ordered Ge0.75Si0.25 [P3m1, #156] | r2SCAN | calculated widest gap near the Fermi level 0.349 eV | calculated gap between filled and empty levels 0.349 eV
ordered Ge0.5Si0.5O2 [P21212, #18], Bi(Ge), 1/4 substitution | LDA | calculated widest gap near the Fermi level 1.417 eV | calculated gap between filled and empty levels 0.000 eV
4H-Ge [P63/mmc] | HSEsol | calculated widest gap near the Fermi level 0.580 eV | calculated gap between filled and empty levels 0.580 eV
Sb2As2Se3Te3 [Cm, #8], I(Se) (site 1 of 3), 1/9 substitution | PBE+D3(BJ) | calculated widest gap near the Fermi level 0.279 eV | calculated gap between filled and empty levels 0.000 eV
β-silicon nitride, O(N) (site 2 of 2), 1/16 substitution | PBE | calculated widest gap near the Fermi level 3.623 eV | calculated gap between filled and empty levels 0.000 eV; vs expt.: undoped Si3N4 (amorphous): band gap = 5.0 eV (298 K)
ordered Mg0.25Zn0.75O [R3m, #160] | r2SCAN0 | calculated widest gap near the Fermi level 3.741 eV | calculated gap between filled and empty levels 3.741 eV; vs expt.: Mg0.25Zn0.75O (alloy, wurtzite, P63mc): band gap = 3.8 eV (film, 300 K, optical absorption)
antimony sulfobromide [Pnma, #62], S(Br)[0], 24 atoms/cell | LDA (remark: doubtful: the moment doesn't fit the electron count, so bands are partly filled on this k-mesh) | calculated widest gap near the Fermi level 1.275 eV | calculated gap between filled and empty levels 0.000 eV; vs expt.: undoped SbSBr (Pnma): band gap = 2.22 eV
AlBN2 [R3m], neutral Al vacancy (site 2 of 2), 32-atom cell | r2SCAN | calculated widest gap near the Fermi level 3.090 eV | calculated gap between filled and empty levels 0.000 eV
full-Heusler TaFe2Al | revTPSS | calculated widest gap near the Fermi level 0.500 eV | calculated gap between filled and empty levels 0.500 eV
ordered Si2.5Ge0.5N4 [I-4, #82], In(Si) (site 2 of 2), dopant: In, 10% | HSEsol | calculated widest gap near the Fermi level 3.823 eV | calculated gap between filled and empty levels 0.000 eV | net spin moment of the cell 1 μB | largest spin moment on one atom 0.098 μB
Hg2Zn3S4Se [Cm], neutral S vacancy (site 2 of 4), 30-atom cell | HSE06@PBE | calculated widest gap near the Fermi level 2.031 eV | calculated gap between filled and empty levels 2.031 eV
ordered Ge0.25Si0.75O2 [Immm, #71], v(O)[0] (site 2 of 3), 36 atoms/cell | PBE | calculated widest gap near the Fermi level 2.399 eV | calculated gap between filled and empty levels 2.399 eV
Cd3Se2Te [Cmc21, #36] | HSE06@PBE | calculated widest gap near the Fermi level 1.442 eV | calculated gap between filled and empty levels 1.442 eV
In2Ga6TeSe7 [P3m1, #156] | r2SCAN+D3(BJ) | calculated widest gap near the Fermi level 0.805 eV | calculated gap between filled and empty levels 0.805 eV
Cs3TaO8 [I-42m, #121] | PBE0@PBE | calculated widest gap near the Fermi level 6.202 eV | calculated gap between filled and empty levels 6.202 eV
2H-silicon carbide, v(C)[0], 36 atoms/cell | PBE | calculated widest gap near the Fermi level 1.475 eV | calculated gap between filled and empty levels 0.000 eV; vs expt.: undoped SiC (2H, P63mc): band gap = 3.33 eV